First-principles data

We ran r2SCAN+D3(BJ) on spinel cadmium gallate (Fd-3m, cubic) and found that its calculated minimum direct band gap is 2.504 eV. Experiment gives CdGa2O4 (Fd-3m) a band gap of 3.5 eV (powder, diffuse reflectance).
When IrAsS (P213, cubic) (fixed IrSbS cell) is calculated with PBE0, the calculated minimum direct band gap is 3.336 eV.
When rubidium hexafluoronickelate(IV) (Fm-3m, cubic) is calculated with hybrid DFT (HSE06), the calculated minimum direct band gap is 4.451 eV.
We ran hybrid DFT (HSE06) on layered lithium niobite (ε_[11-20] = -3%, uniaxial) and found that its calculated minimum direct band gap is 2.213 eV.